Formula & Symmetry & System & Theory & Remark & Result & expt. \\
\hline
monoclinic Ba$_{2}$BiSbO$_{6}$ & - & - & LAK & - & hole mass (harmonic mean over directions) 0.790 m_e & - \\
HAlTeO5 & C2/c & - & MACE-MPA-0 (machine-learned potential) & - & volume 12.2 Å³/atom & - \\
Co$_{3}$Pd$_{5}$ & P4/mmm & ε$_{biax}$ = +3% in the (001) plane & PBEsol+DMFT & - & largest lasting moment of a d shell in the paramagnet 1.879 μB; largest instantaneous moment of a d shell 1.995 μB & - \\
LiLuO2 & I41/amd & - & HSE06 & - & lattice constant a 4.359 Å; lattice constant c 10.16 Å; density 7.360 g/cm³; mean distance to the nearest neighbour 2.197 Å; shortest distance from Lu to its first shell of neighbours 2.197 Å; longest distance from Lu to its first shell of neighbours 2.264 Å & a = 4.37, c = 9.9 Å (tetragonal, powder) \\
Nb2CrFe3 & P63/mmc & +2.4% uniaxial strain along [0001] & LDA & - & density of states within about 0.4 eV of the Fermi level 1.442 states/eV per atom; spin polarisation near the Fermi level -8.62 %; largest spin moment on one atom 0.583 μB & - \\
Hg$_{6}$S$_{5}$Se & C222 & in the Cd$_{6}$S$_{5}$Se lattice & PBEsol & - & calculated band gap 0.00 eV & - \\
Eu$_{3}$HgSTe$_{3}$ & R3m & - & LDA+U & - & magnetic moment 2.63 μB/atom & - \\
Sr$_{2}$PbO$_{4}$ (strontium orthoplumbate) & I4/mmm & - & HSE06 & - & calculated band gap 2.63 eV & Sr2PbO4 (Pbam): optical gap = 1.75 eV (roughly, at room temperature, by diffuse reflectance, on a powder) \\
K$_{2}$TiBr$_{6}$ (potassium hexabromotitanate) & I4/m & - & r2SCAN & doubtful & electron effective mass 2.32 m_e & - \\
PtIr$_{2}$Si$_{2}$ & P-3m1 & - & LDA & - & formation energy -0.60 eV/atom & - \\
SrPdGa & P-62m & - & MS0 & - & formation energy -0.59 eV/atom & - \\
211 MAX phase vanadium aluminum carbide & - & ε$_{biax}$ = -0.8% in the (11-20) plane & PET-MAD-S 1.6 (machine-learned potential) & - & volume 11.7 Å³/atom & - \\
Mn$_{7}$Ge & Fm-3m & - & PBEsol & doubtful & volume 11.1 Å³/atom & - \\
Na$_{2}$HgSnSe$_{4}$ & I-42m & - & HLE16 & - & calculated smallest direct gap 1.796 eV & - \\
LiBa$_{4}$Bi$_{3}$O$_{12}$ & Im-3m & - & PBEsol & - & volume 15.2 Å³/atom & - \\
Sr2ZrPd3Sb4 & P-4m2 & - & PBEsol & - & density of states within about 0.2 eV of the Fermi level 0.409 states/eV per atom & - \\